Calculated properties

MgSiO3 (space group Ibam) by WC (remark: doubtful: it includes the strain energy of another functional's geometry) -> formation enthalpy -2.80 eV atom⁻¹; vs experiment: MgSiO3 (I): formation enthalpy -1548.9 kJ/mol (298.15 K, HF solution calorimetry)
TiGe (space group Pnma) by DFT-PBEsol -> atomic volume 15.6 Å³ per atom
TiPtS2Se2 (space group P3m1), -3% [1-100] uniaxial strain, lateral dimensions fixed by rVV10 -> calculated band gap 0.00 eV
CaCuF6 (space group R-3), -0.8% biaxial strain in the (0001) plane by r2SCAN+D3(BJ)-ATM -> magnetization M 0.12 μB/atom
Ir2In2B (space group C2/m) by DFT-PBEsol -> atomic volume 15.7 Å³ per atom
Sc2SbAsSe6 (space group Pm) by DFT-PBEsol -> effective mass of electrons 0.81 m_0
Mg4IrCu (space group I422) by DFT-r2SCAN -> lattice constant a 6.335 Å, length of lattice vector c 5.375 Å, density ρ 5.435 g/cm3, average nearest-neighbor distance 2.690 Å
SrZr2Pt2 (space group I4/mmm) by DFT-HSE06 -> DOS within ~0.2 eV of E_F 0.448 states/eV per atom
MoOBr2I2 (space group C2/m), biaxially strained by -0.75% in the (001) plane by DFT-HSE06 -> calculated band gap 0.00 eV
BaScCuTe3 (space group P21/m) by r2SCAN+rVV10 -> atomic volume 30.2 Å³ per atom
orthorhombic NiGe (space group Pnma), biaxially strained by +1.6% in the (010) plane by DFT-r2SCAN -> atomic volume 13.4 Å³ per atom; vs experiment: unstrained NiGe (Pnma): volume 13.40 Å³/atom (diffraction)
CuHg2InS4 (space group Cm) by HISS -> calculated band gap 1.22 eV
Ti4S3O3 (space group C2) by MS-PBEl -> calculated band gap 0.00 eV
NiAl2 (space group P-3m1) by DFT-PBEsol -> atomic volume 13.5 Å³ per atom
Cd2PtAg (space group P4/mmm) by PET-MAD-S 1.6 (machine-learned potential) -> Voigt–Reuss–Hill shear modulus 29.75 GPa, Hill-averaged Young's modulus 80.59 GPa, elastic stiffness c11 133.0 GPa, elastic stiffness c12 64.77 GPa, elastic stiffness c13 82.87 GPa, elastic stiffness c33 105.4 GPa
MgCu2SiS2Se2 (space group Fmm2) by DFT-HSE06 -> isotropic aggregate V_S 2.625 km/s, Debye temperature Θ_D from the average sound velocity 319.7 K
Ti4Pt4In2BiSb (space group I-4) by DFT-r2SCAN -> atomic volume 20.1 Å³ per atom
Sc4Ru3In (space group P4/mmm) by PBEsol+DMFT -> calculated band gap 0.00 eV
pirquitasite (Ag2ZnSnS4) (space group I-4), 8 GPa by LC-ωPBE -> calculated band gap 6.88 eV
PdSe2F (space group C2221), under uniaxial strain of +3% in the [100] direction by DFT-r2SCAN -> lattice constant a 6.754 Å, b-axis lattice constant 7.814 Å, length of lattice vector c 5.841 Å, density ρ 6.106 g/cm3, average nearest-neighbor distance 2.224 Å, shortest Se–neighbor distance in the first coordination shell 2.263 Å
Na2Hf3ZrN6 (space group Cm) by optB88-vdW (remark: doubtful: it includes the strain energy of another functional's geometry) -> formation enthalpy -1.87 eV atom⁻¹
La6Te4SO (space group C2/m), 8 GPa by DFT-r2SCAN -> DOS within ~0.4 eV of E_F 0.506 states/eV per atom
WMnNiAl (space group F-43m), +3% shear strain between [001] and [110] by DFT-r2SCAN -> calculated band gap 0.00 eV
Sc2SbAsO6 (space group R3m) by MACE-MPA-0 (machine-learned potential) -> bulk modulus B_0 83 GPa
TiRh7 (space group Fm-3m), +3% (001) biaxial strain, out-of-plane dimension fixed by HSEsol -> calculated band gap 0.00 eV
V5Al (space group Cmmm) by HISS -> atomic volume 13.3 Å³ per atom
CdCu6Si (space group P-6m2) by r2SCAN+rVV10 (remark: doubtful: it includes the strain energy of another functional's geometry) -> formation enthalpy 0.02 eV atom⁻¹
CsTaOI3Br (space group P1) by rVV10 -> formation enthalpy -1.65 eV atom⁻¹
NaK2OCl (space group P4/mbm) by DFT-PBEsol -> bulk modulus B_0 25 GPa
Ba2AlO3Cl (space group P4/nmm) by MACE-MPA-0 (machine-learned potential) -> bulk modulus B_0 54 GPa
TlAsF6 (space group R-3), biaxially strained by +3% in the (11-20) plane by PET-OMat-S (machine-learned potential) -> strain energy per atom 1.837 meV atom⁻¹, half-trace of the in-plane stress tensor (compression negative) 0.519 GPa
ordered Zr0.5Hf0.5Zn2 (space group F-43m), in the ZrTiZn4 lattice by DFT-HSE06 -> lowest zone-center optical phonon frequency (negative if imaginary) 106.5 cm^-1